{"formula": "ScSbSe2Te", "case": "2D slab", "xc": "PET-OMAD-S (machine-learned potential)", "lowest optical phonon frequency at Γ (imaginary shown as negative) [cm-1]": 47.30}
{"formula": "tetragonal TiGa8", "sg": "No. 139", "xc": "PET-OMAD-S (machine-learned potential)", "volume [Å^3/atom]": 16.6}
{"formula": "tetragonal Ta3VS10", "sg": "No. 81", "xc": "DFT-PBE", "remark": "doubtful: it relaxed to a cell whose proportions differ from the given one's by over 8%", "hole effective mass (harmonic mean over directions) [mₑ]": 0.939}
{"formula": "Cd7S3Se2Te2", "sg": "Imm2", "case": "+0.5% biaxial strain in the (010) plane", "xc": "DFT-PBE", "maximum first-shell S–neighbour separation r_max [Å]": 2.625, "out-of-plane strain normal to (010) [%]": -0.448}
{"formula": "SnSb2Te4", "case": "2D slab, both in-plane lattice constants changed by -1%", "xc": "rSCAN", "ionization energy [eV]": 4.76}
{"formula": "tetragonal Hf2Ni2Al", "sg": "No. 127", "xc": "DFT-PBE", "electronic DOS in a window of about ±0.2 eV centered on the Fermi energy [states/eV per atom]": 0.665}
{"formula": "trigonal Zn8S4Se3Te", "sg": "No. 156", "xc": "MACE-MPA-0 (machine-learned potential)", "elastic stiffness constant C44 [GPa]": 21.62, "νH": 0.307, "longitudinal sound velocity vl (polycrystalline) [km s⁻¹]": 4.468, "aggregate shear-wave velocity VS [km s⁻¹]": 2.357, "Debye temperature derived from elastic moduli [K]": 277.4}
{"formula": "B1 NaH", "case": "-2.25% biaxial strain parallel to (001)", "xc": "DFT-PBE", "strain energy [meV/atom]": 2.914, "average in-plane stress (tensile positive) [GPa]": -1.653}
{"formula": "orthorhombic TiGaSb", "sg": "No. 43", "case": "+0.8% biaxial strain parallel to (010)", "xc": "MACE-MPA-0 (machine-learned potential)", "strain energy [meV/atom]": 1.088, "average in-plane stress (tensile positive) [GPa]": 1.182}
{"formula": "zinc blende GaN", "sg": "No. 216", "xc": "DFT-PBE", "remark": "without LO-TO splitting", "maximum zone-center phonon frequency (no LO-TO splitting) [cm-1]": 513, "experimental value": "highest zone-centre phonon 552 cm⁻¹"}
{"formula": "rhombohedral TiNbN2", "sg": "No. 166", "xc": "MACE-MPA-0 (machine-learned potential)", "heat of formation [eV atom⁻¹]": -1.39}
{"formula": "tetragonal MgSc2O4", "sg": "No. 139", "xc": "LAK", "hole effective mass (harmonic mean over directions) [mₑ]": 1.090}
{"formula": "Ag2CuSn", "sg": "Pmm2", "case": "+2% biaxial strain in the (001) plane", "xc": "DFT-PBE", "volume [Å^3/atom]": 18.2}
{"formula": "orthorhombic ordered W0.75Mo0.25O3", "sg": "No. 25", "case": "+0.8% biaxial strain parallel to (001)", "xc": "DFT-PBE", "theoretical bandgap energy [eV]": 0.26}
{"formula": "orthorhombic CsGeBr2I", "sg": "No. 38", "xc": "PET-MAD-S 1.6 (machine-learned potential)", "heat of formation [eV atom⁻¹]": -1.26}
{"formula": "trigonal WNbS2Te2", "sg": "No. 156", "case": "under uniaxial strain of -1% in the [11-20] direction", "xc": "rVV10", "mean ε_trans [%]": 0.203}
{"formula": "monoclinic ordered Mg0.5Cd0.5Cl2", "sg": "No. 10", "xc": "GLLB-SC", "average electron effective mass [mₑ]": 0.50}
{"formula": "cubic SrTiO3", "sg": "No. 221", "case": "lattice fixed to that of BaTiO3", "xc": "GW (G0W0 from LDA)", "theoretical direct gap Eg,dir [eV]": 3.460, "experimental value": "unstrained SrTiO3 (perovskite, Pm-3m): smallest direct gap 3.75 eV (ellipsometry)"}
{"formula": "orthorhombic GaVO4", "sg": "No. 65", "xc": "PW91", "average electron effective mass [mₑ]": 0.69}
{"formula": "rhombohedral TiSn3S8", "sg": "No. 166", "case": "lattice fixed to that of HfSn3S8", "xc": "DFT-PBE", "lowest optical phonon frequency at Γ (imaginary shown as negative) [cm-1]": -85.00}
{"formula": "hexagonal HfB2", "case": "under uniaxial strain of +1.6% in the [0001] direction", "xc": "optB88-vdW", "lowest optical phonon frequency at Γ (imaginary shown as negative) [cm-1]": 419.2}
{"formula": "orthorhombic ordered AlP0.25As0.75", "sg": "No. 38", "case": "+1.5% biaxial strain parallel to (001)", "xc": "mBJ", "theoretical bandgap energy [eV]": 2.04}
{"formula": "monoclinic Ti3PdSi4", "sg": "No. 6", "case": "-1% biaxial strain parallel to (001)", "xc": "PET-MAD-S 1.6 (machine-learned potential)", "strain energy [meV/atom]": 2.047, "average in-plane stress (tensile positive) [GPa]": -2.222}
{"formula": "orthorhombic Zr2PbSi", "sg": "No. 31", "xc": "DFT-PBE", "length of lattice vector a [Å]": 3.963, "lattice parameter b [Å]": 7.571, "unit-cell parameter c [Å]": 5.746, "mass density [g/cm^3]": 8.048, "mean nearest-neighbour distance [Å]": 2.762}